MgZn2-type ZrOs2, -1.2% biaxial strain in the (0001) plane | PBEsol | mean atomic volume: 16 A^3/atom [experimental value: unstrained ZrOs2 (P63/mmc): volume 16.57 Å³/atom (diffraction)]